First-principles data

Within r2SCAN+rVV10, WSnBaO₆ in P312, trigonal is found to have a computed min. direct gap of 2.961 eV.
Within DFT-LDA, Al3InSe4 in Pm-3m (+0.8% uniaxial strain along [110]) (remark: doubtful) is found to have a DOS near EF (about ±0.2 eV) of 0.497 states/eV per atom.
Zn₂CaSeO₆ in R3, rhombohedral was studied in MACE-MPA-0+D3(BJ) (machine-learned potential), where its bulk modulus K equals 139 GPa.
Within r2SCAN meta-GGA, Nb3W3Mo3MnFe2 in Imm2 (remark: doubtful) is found to have a magnetization M of 0.25 μB/atom.
Within HSE06 hybrid DFT, NaAcSbH in P-6m2 (+1% uniaxial strain along [0001]) is found to have a softest optical mode frequency at q = 0 (negative if unstable) of 65.33 cm^-1.
CdAs₂ in I4₁22, tetragonal was studied in r2SCAN+rVV10, where its computed bandgap equals 0.62 eV. In experiments on it, the band gap is 1.0 eV (approximate value, crystalline).
KRbO in P4/nmm was studied in HSE06 hybrid DFT, where its V/N equals 24.3 Å³ per atom.
Within TM, Mg₂CdO₃ in P3m1, trigonal is found to have a V/N of 13.3 Å³ per atom.
Within GGA-PBEsol, kesterite-type SnZnCu₂Se₄ (-0.5% (100) biaxial strain) (remark: without LO-TO splitting) is found to have a highest-frequency Γ mode without LO–TO splitting of 223 cm^-1. Experimentally, unstrained SnZnCu2Se4 (I-4) has a highest zone-centre phonon of 236 cm⁻¹ (powder, Raman).
AlSnMg₆ in P4/mmm, tetragonal (fixed Mg₆GaAl cell) was studied in mBEEF (remark: doubtful: the k-mesh, or the interpolation on it, may be too coarse), where its DOS near EF (about ±0.2 eV) equals 0.402 states/eV per atom.
α-GaCuO₂ was studied in GGA-PBEsol, where its lattice parameter a equals 2.967 angstrom, its unit cell dimension c equals 17.13 angstrom, its density equals 6.304 g/cm^3 and its mean nearest-neighbour distance equals 1.879 angstrom. Experimentally, it has a = 2.98, c = 17.1 Å (delafossite) and a density of 6.034 g/cm³ (X-ray).
ZnRb₂Cl₄ in I4/mmm, tetragonal was studied in GGA-PBEsol, where its mh* (harmonic average over directions) equals 0.857 m_e, its polycrystalline shear modulus in the Voigt-Reuss-Hill approximation equals 9.64 GPa, its modulus of elasticity (Hill average) equals 25.28 GPa, its elastic modulus C11 equals 39.23 GPa and its elastic modulus C12 equals 9.70 GPa.